PBEsol gives Li2Pt7Pd7 (space group C2) (+0.5% biaxial strain in the (001) plane) an atomic volume of 14.4 A^3/atom.
r²SCAN gives LiTaS3 (space group R3c) an E_form of -1.17 eV atom⁻¹.
PET-OMat-S (machine-learned potential) predicts that WZr2Ge6 (space group #21) (applied [100]–[010] shear of +3%) has an E_strain of 4.238 meV atom⁻¹ and a shearing stress (τ) of 2.611 GPa.
PBE gives cubic SnBaO3 (space group #221) ((111)-plane biaxial strain: +1.5%) an atomic volume of 14.9 A^3/atom. In the lab, unstrained SnBaO3 (Pm-3m) shows a volume of 13.87 Å³/atom (diffraction).